Computed values

We ran DFT-PBEsol on Al8 Os3 Ru1 in Immm and found that its G_Hill is 145.1 GPa, its Hill Young's modulus EH is 349.4 GPa, its maximum zone-centre phonon frequency ω_max of the modelled cell is 462.8 cm^-1, its excess enthalpy over a mechanical mixture of I4/mmm OsAl2 and I4/mmm RuAl2 is -0.485 meV per atom, its Poisson's ratio (Hill) is 0.204 and its polycrystalline longitudinal elastic wave velocity vl is 6.610 km s⁻¹.

We ran Stillinger-Weber (force field) on S1 Te2 Zn3 in I-4m2 and found that its G_Hill is 29.18 GPa, its Hill Young's modulus EH is 77.66 GPa, its elastic stiffness constant C11 is 133.7 GPa, its elastic stiffness constant C12 is 51.25 GPa, its elastic stiffness constant C13 is 58.42 GPa and its elastic stiffness constant C33 is 92.84 GPa.

When Al1 Mo3 in P4/mmm is calculated with DFT-PBE, the G_Hill is 75.67 GPa, the Hill Young's modulus EH is 202.9 GPa, the elastic stiffness constant C11 is 283.0 GPa, the elastic stiffness constant C12 is 170.0 GPa, the elastic stiffness constant C13 is 174.2 GPa and the elastic stiffness constant C33 is 307.2 GPa.

When C2 Mo1 V1 in R-3m is calculated with PET-OMAD-S (machine-learned potential), the G_Hill is 151.3 GPa, the Hill Young's modulus EH is 389.9 GPa, the elastic stiffness constant C11 is 500.4 GPa, the elastic stiffness constant C12 is 194.9 GPa, the elastic stiffness constant C13 is 225.1 GPa and the elastic stiffness constant C33 is 472.2 GPa.

We ran DFT-PBEsol on NaNO2 in Imm2 (+1.5% shear strain between [010] and [100]) and found that its G_Hill is 11.55 GPa, its Hill Young's modulus EH is 30.29 GPa, its E_strain is 0.095 meV per atom, its shear stress σs is 0.159 GPa and its Poisson's ratio (Hill) is 0.311.

We ran DFT-PBE on SrZn2As2 in P-3m1 (on the lattice of SrZn2Sb2) and found that its G_Hill is 19.10 GPa, its Hill Young's modulus EH is 43.51 GPa, its elastic stiffness constant C11 is 46.67 GPa, its elastic stiffness constant C12 is 3.46 GPa, its elastic stiffness constant C13 is 7.48 GPa and its elastic stiffness constant C33 is 51.18 GPa.

We ran DFT-PBEsol on ordered Ge0.5Si0.5C in P-4m2 and found that its G_Hill is 167.7 GPa, its Hill Young's modulus EH is 394.6 GPa, its elastic stiffness constant C11 is 461.5 GPa, its elastic stiffness constant C12 is 26.17 GPa and its elastic stiffness constant C13 is 126.7 GPa.

We ran PET-MAD-S 1.6 (machine-learned potential) on Ga2 Li1 in Fm-3m and found that its G_Hill is 9.64 GPa, its Hill Young's modulus EH is 26.78 GPa, its elastic stiffness constant C11 is 49.56 GPa, its elastic stiffness constant C12 is 35.40 GPa, its elastic stiffness constant C44 is 11.85 GPa and its Poisson's ratio (Hill) is 0.389.

We ran PET-OMAD-S (machine-learned potential) on C1 N1 Ta1 Ti1 in P4/mmm and found that its G_Hill is 157.0 GPa, its Hill Young's modulus EH is 397.5 GPa, its elastic stiffness constant C11 is 483.7 GPa, its elastic stiffness constant C12 is 258.0 GPa, its elastic stiffness constant C13 is 107.4 GPa and its elastic stiffness constant C33 is 635.8 GPa.

When ordered GaP0.75As0.25 in P-4m2 is calculated with DFT-PBEsol, the G_Hill is 50.56 GPa, the Hill Young's modulus EH is 125.7 GPa, the elastic stiffness constant C11 is 157.8 GPa, the elastic stiffness constant C12 is 28.77 GPa and the elastic stiffness constant C13 is 57.78 GPa.

We ran PET-OMAD-S (machine-learned potential) on BaSrTe2 in P4/mmm and found that its G_Hill is 17.88 GPa, its Hill Young's modulus EH is 45.11 GPa, its maximum zone-centre phonon frequency ω_max of the modelled cell is 120.2 cm^-1, its excess enthalpy over a mechanical mixture of Fm-3m BaTe and Fm-3m SrTe is 22.18 meV per atom, its Poisson's ratio (Hill) is 0.261 and its polycrystalline longitudinal elastic wave velocity vl is 3.300 km s⁻¹.

We ran SevenNet-l3i5 (machine-learned potential) on Al1 Ru1 Ti2 in P4/mmm and found that its G_Hill is 25.62 GPa, its Hill Young's modulus EH is 72.87 GPa, its elastic stiffness constant C11 is 192.2 GPa, its elastic stiffness constant C12 is 147.9 GPa, its elastic stiffness constant C13 is 142.0 GPa and its elastic stiffness constant C33 is 168.0 GPa.

When rock-salt MgTe is calculated with DFT-PBEsol, the G_Hill is 33.15 GPa, the Hill Young's modulus EH is 81.56 GPa, the elastic stiffness constant C11 is 100.3 GPa, the elastic stiffness constant C12 is 25.34 GPa and the elastic stiffness constant C44 is 30.54 GPa.

When Ag1 Au1 In1 Sb1 in P3m1 is calculated with PET-OMat-S (machine-learned potential), the G_Hill is 15.35 GPa, the Hill Young's modulus EH is 42.74 GPa, the elastic stiffness constant C11 is 81.23 GPa, the elastic stiffness constant C12 is 68.55 GPa, the elastic stiffness constant C13 is 44.99 GPa and the elastic stiffness constant C33 is 116.1 GPa.

When Al1 Ga2 P2 Sb1 in P3m1 is calculated with DFT-PBEsol, the G_Hill is 39.38 GPa, the Hill Young's modulus EH is 99.57 GPa, the elastic stiffness constant C11 is 128.0 GPa, the elastic stiffness constant C12 is 45.39 GPa, the elastic stiffness constant C13 is 35.88 GPa and the elastic stiffness constant C33 is 143.4 GPa.

When calcite-type AlBO3 in R-3c is calculated with DFT-PBEsol, the G_Hill is 143.2 GPa, the Hill Young's modulus EH is 352.1 GPa, the elastic stiffness constant C11 is 506.7 GPa, the elastic stiffness constant C12 is 145.3 GPa and the elastic stiffness constant C13 is 93.95 GPa.

When c-BAs (+0.8% uniaxial strain along [001]) is calculated with DFT-PBEsol, the G_Hill is 128.1 GPa, the Hill Young's modulus EH is 293.3 GPa, the E_strain is 0.661 meV per atom, the uniaxial stress (tension positive) is 1.993 GPa and the Poisson's ratio (Hill) is 0.145. Experimentally, unstrained BAs (cubic, F-43m) has a Young's modulus of 388 GPa (single crystal) and a Poisson's ratio of 0.22. Experimentally, unstrained BAs (zincblende, F-43m) has a shear modulus of 128 GPa (single crystal, averaged).

When 2H-Si is calculated with DFT-PBEsol, the G_Hill is 60.68 GPa, the Hill Young's modulus EH is 149.8 GPa, the elastic stiffness constant C11 is 185.7 GPa, the elastic stiffness constant C12 is 54.00 GPa and the elastic stiffness constant C13 is 38.79 GPa. Measurements on Si (Fd-3m) find a Young's modulus of 160 GPa (roughly). Measurements on Si (phase not stated) find a shear modulus of 66.5 GPa (isotropic average).

When Ba3SrTe4 in Pm-3m is calculated with PET-OMAD-S (machine-learned potential), the G_Hill is 16.90 GPa, the Hill Young's modulus EH is 43.20 GPa, the maximum zone-centre phonon frequency ω_max of the modelled cell is 109.3 cm^-1, the excess enthalpy over a mechanical mixture of Fm-3m BaTe and Fm-3m SrTe is 15.43 meV per atom, the Poisson's ratio (Hill) is 0.278 and the polycrystalline longitudinal elastic wave velocity vl is 3.260 km s⁻¹.

We ran PET-OMAD-S (machine-learned potential) on MoP in P-6m2 (at 8 GPa) and found that its G_Hill is 127.0 GPa, its Hill Young's modulus EH is 326.9 GPa, its elastic stiffness constant C11 is 350.7 GPa, its elastic stiffness constant C12 is 157.7 GPa, its elastic stiffness constant C13 is 215.9 GPa and its elastic stiffness constant C33 is 484.1 GPa.

We ran DFT-PBEsol on wurtzite SiC (+1% biaxial strain in the (0001) plane) and found that its G_Hill is 181.2 GPa, its Hill Young's modulus EH is 421.2 GPa, its elastic stiffness constant C11 is 476.7 GPa, its elastic stiffness constant C12 is 93.59 GPa and its elastic stiffness constant C13 is 50.45 GPa. In experiments on unstrained SiC (phase not stated), the shear modulus is 168 GPa (298 K) and the Young's modulus is 470 GPa (platelets).

We ran DFT-PBEsol on Hg2 Se3 Zn1 in P3m1 and found that its G_Hill is 16.99 GPa, its Hill Young's modulus EH is 46.16 GPa, its elastic stiffness constant C11 is 78.46 GPa, its elastic stiffness constant C12 is 40.63 GPa, its elastic stiffness constant C13 is 39.39 GPa and its elastic stiffness constant C33 is 94.80 GPa.

When iron pyrite (FeS2) is calculated with DFT-PBEsol, the G_Hill is 151.8 GPa, the Hill Young's modulus EH is 356.7 GPa, the elastic stiffness constant C11 is 455.6 GPa, the elastic stiffness constant C12 is 46.28 GPa and the elastic stiffness constant C44 is 124.1 GPa. As measured, it has a shear modulus of 132.5 GPa (pyrite, isotropic polycrystalline average), a Young's modulus of 286.8 GPa (pyrite, 298 K, average value), a C11 of 381.8 GPa (cubic, single crystal), a C12 of 32 GPa (single crystal, x-ray thermal diffuse scattering) and a C44 of 105.4 GPa (pyrite, single crystal, approximate, bending and torsion).

When Al1 Co1 Cu1 Nb1 in P4mm is calculated with MACE-MPA-0 (machine-learned potential), the G_Hill is 75.11 GPa, the Hill Young's modulus EH is 195.2 GPa, the elastic stiffness constant C11 is 218.1 GPa, the elastic stiffness constant C12 is 115.2 GPa, the elastic stiffness constant C13 is 131.7 GPa and the elastic stiffness constant C33 is 286.0 GPa.

We ran DFT-PBEsol on CaCN2 in R-3m and found that its G_Hill is 19.83 GPa, its Hill Young's modulus EH is 54.65 GPa, its elastic stiffness constant C11 is 102.8 GPa, its elastic stiffness constant C12 is 38.19 GPa and its elastic stiffness constant C13 is 56.49 GPa.

We ran PET-OMAD-S (machine-learned potential) on Ba1 F4 Pb1 in P4/mmm and found that its G_Hill is 18.20 GPa, its Hill Young's modulus EH is 49.82 GPa, its maximum zone-centre phonon frequency ω_max of the modelled cell is 315.4 cm^-1, its excess enthalpy over a mechanical mixture of Fm-3m PbF2 and Fm-3m BaF2 is 3.265 meV per atom, its Poisson's ratio (Hill) is 0.368 and its polycrystalline longitudinal elastic wave velocity vl is 3.698 km s⁻¹.

When NaAgCl2 in P4/mmm is calculated with DFT (LDA), the G_Hill is 14.90 GPa, the Hill Young's modulus EH is 40.70 GPa, the maximum zone-centre phonon frequency ω_max of the modelled cell is 234.3 cm^-1, the Poisson's ratio (Hill) is 0.366, the polycrystalline longitudinal elastic wave velocity vl is 4.064 km s⁻¹ and the S-wave velocity of the polycrystalline material is 1.869 km s⁻¹.

When Cl1 O3 Rb1 in R3m is calculated with MACE-MPA-0 (machine-learned potential) (remark: doubtful: it relaxed to a cell whose proportions differ from the given one's by over 8%), the G_Hill is 10.53 GPa, the Hill Young's modulus EH is 26.78 GPa, the elastic stiffness constant C11 is 43.71 GPa, the elastic stiffness constant C12 is 15.16 GPa, the elastic stiffness constant C13 is 14.60 GPa and the elastic stiffness constant C33 is 18.27 GPa.

When ordered Al0.75In0.25Sb in P-43m is calculated with DFT-PBEsol, the G_Hill is 26.34 GPa, the Hill Young's modulus EH is 67.40 GPa, the maximum zone-centre phonon frequency ω_max of the modelled cell is 319.9 cm^-1, the excess enthalpy over a mechanical mixture of F-43m AlSb and F-43m InSb is 5.542 meV per atom, the Poisson's ratio (Hill) is 0.280 and the hardness (Vickers, empirical estimate) is 3.977 GPa.

We ran PET-OMAD-S (machine-learned potential) on CuPt-ordered InP0.5As0.5 and found that its G_Hill is 27.74 GPa, its Hill Young's modulus EH is 71.91 GPa, its elastic stiffness constant C11 is 102.9 GPa, its elastic stiffness constant C12 is 40.74 GPa, its elastic stiffness constant C13 is 32.98 GPa and its elastic stiffness constant C33 is 109.6 GPa.

We ran PET-OMAD-S (machine-learned potential) on sulvanite Cu3NbSe4 and found that its G_Hill is 22.09 GPa, its Hill Young's modulus EH is 55.29 GPa, its elastic stiffness constant C11 is 77.43 GPa, its elastic stiffness constant C12 is 16.88 GPa, its elastic stiffness constant C44 is 17.85 GPa and its Poisson's ratio (Hill) is 0.251.

We ran PET-OMAD-S (machine-learned potential) on rock-salt ScBi in Fm-3m and found that its G_Hill is 34.92 GPa, its Hill Young's modulus EH is 86.83 GPa, its elastic stiffness constant C11 is 143.2 GPa, its elastic stiffness constant C12 is 12.98 GPa, its elastic stiffness constant C44 is 22.39 GPa and its maximum zone-centre phonon frequency ω_max of the modelled cell is 194.1 cm^-1.